## DyAuPd4 (space group F-43m)
PBEsol+U results
total magnetic moment per atom: 0.80 μ_B/atom

## Cr4VSe8 (space group P-3m1)
mBEEF results
density of states within about 0.4 eV of the Fermi energy: 0.366 states/eV per atom
spin polarization P close to the Fermi level: 80.80 %
maximum atom-resolved spin moment: 3.082 μB

## ErZrCo2 (space group Fm-3m), +1.5% biaxial strain in the (110) plane
r2SCAN meta-GGA results
total magnetic moment per atom: 1.06 μ_B/atom

## ordered CaAl1.5Ga2.5 (space group Pm)
PET-OMAD-S (machine-learned potential) results
remark: without LO-TO splitting
highest optical phonon frequency at Γ: 341 cm^-1

## Ba2Au6SiGe (space group P4mm), P = 8 GPa
DFT (PBEsol) results
remark: doubtful: the k-mesh, or the interpolation on it, may be too coarse
density of states within about 0.2 eV of the Fermi energy: 0.387 states/eV per atom

## wurtzite MgSe, ε_[1-100] = -1.5%, uniaxial
DFT (PBEsol) results
atomic volume: 26.0 Å^3/atom

## Cs2SrSnGeSe4 (space group Cm)
DFT (PBEsol) results
average electron effective mass: 0.39 m_e

## CBr2Se4 (space group Pna21)
r²SCAN+D3(BJ) results
minimum optical phonon frequency ω_min at the Γ point (imaginary modes negative): 17.53 cm^-1

## C6H6BrN (space group P21/m), at 3 GPa
HSE06+D3(BJ) results
average electron effective mass: 2.49 m_e

## CsMg3CdBi3 (space group Pmm2)
DFT (PBEsol) results
bulk modulus K: 23 GPa

## BaPdS2 (space group Cmcm), -2% (001) biaxial strain
r2SCAN meta-GGA results
E(ε) − E(0): 7.574 meV per atom
⟨σ_∥⟩ (tension positive): -2.333 GPa

## CoAg (space group P4/nmm)
HSE06 hybrid DFT results
remark: doubtful: it includes the strain energy of another functional's geometry
formation enthalpy: 0.18 eV atom⁻¹

## rock-salt CdS (space group Fm-3m), +3.6% biaxial strain in the (111) plane, other dimensions held
WC+SOC results
remark: doubtful: the gap is so narrow that the bands may be crossed or inverted
calculated E_gap: 0.05 eV
measured: unstrained CdS (wurtzite, P63mc): band gap = 2.45 eV (direct)

## HfCrRuAl (space group F-43m)
PBEsol+DMFT results
largest long-lived d-shell local moment in the paramagnetic state: 3.075 μB
largest instantaneous d-shell moment m_inst: 3.372 μB

## CuGa2Te4 (space group C2)
HISS results
calculated E_gap: 0.00 eV

## In3Al2BP6 (space group P3m1)
GFN1-xTB (tight binding) results
minimum optical phonon frequency ω_min at the Γ point (imaginary modes negative): 26.52 cm^-1

## MgIn2Se2S2 (space group C2)
MACE-MPA-0+D3(BJ) (machine-learned potential) results
atomic volume: 26.4 Å^3/atom

## AgCNSe (space group Pnnm), keeping the AgCNS lattice
DFT (PBEsol) results
harmonic mean of the directional hole effective masses: 0.608 m_e
median energy of optical excitations: 5.377 eV

## simple cubic Si
DFT-LDA results
Poisson's ratio (Voigt–Reuss–Hill average): 0.377
longitudinal wave velocity of the polycrystalline aggregate: 6.864 km/s
polycrystalline shear wave velocity: 3.046 km/s
θ_D from elastic constants: 407.7 K
measured: Si (Fd-3m): Poisson's ratio = 0.28 (298 K), longitudinal speed of sound = 9 km/s (293 K), transverse speed of sound = 5.35 km/s (298 K, isotropic average from elastic moduli), Debye temperature = 647 K

## InGaSTe (space group P3m1)
SG4 results
remark: doubtful: it includes the strain energy of another functional's geometry
formation enthalpy: -0.32 eV atom⁻¹

## TaPd (space group Pm-3m)
RPA@r²SCAN results
formation enthalpy: -0.02 eV atom⁻¹

## 3R-MoSe2, ε_[0001] = +2%, uniaxial
GFN1-xTB (tight binding) results
remark: doubtful: it relaxed to a cell whose proportions differ from the given one's by over 8%
atomic volume: 20.5 Å^3/atom

## Se (space group Cmme), at 1.5 GPa
r²SCAN+D3(BJ) results
atomic volume: 27.2 Å^3/atom
measured: Se (P21/c) at ambient pressure: volume = 30.28 Å³/atom (diffraction)

## Fe5AlSi4 (space group P4/mmm)
PET-OMat-S (machine-learned potential) results
bulk modulus K: 223 GPa

## Pb7SnSe8 (space group Fm-3m), keeping the Pb7SnS8 lattice
DFT (PBEsol) results
bulk modulus K: 83 GPa

## Cu2SnAs2 (space group I-42d)
PBEsol+D3 results
density of states within about 0.2 eV of the Fermi energy: 0.082 states/eV per atom

## PtCo2Pd (space group P3m1), keeping the FeCo2Pd lattice
DFT (PBEsol) results
calculated E_gap: 0.00 eV

## Sn2TiS4Se2 (space group C2/m)
rVV10 results
atomic volume: 23.5 Å^3/atom

## Na3CrO4 (space group I-42m)
SevenNet-0 (machine-learned potential) results
Hill shear modulus: 12.70 GPa
polycrystalline Young's modulus (Hill): 34.15 GPa
single-crystal elastic constant C11: 51.84 GPa
single-crystal elastic constant C12: 28.88 GPa
single-crystal elastic constant C13: 31.88 GPa
single-crystal elastic constant C33: 41.35 GPa

## InSiO3 (space group P-31m), -3% axial strain along [1-100] at fixed cross-section
mBJ results
harmonic mean of the directional hole effective masses: 1.240 m_e

## UFeGa5 (space group P4/mmm), +3% axial strain along [110] at fixed cross-section
DFT (PBEsol) results
remark: doubtful
calculated E_gap: 0.00 eV
measured: unstrained UFeGa5 (P4/mmm): band gap = 0 eV (a metal, no gap)

## C6HBr2N3O6 (space group C2)
PBE0 results
calculated lowest direct band-gap energy E_dir: 4.461 eV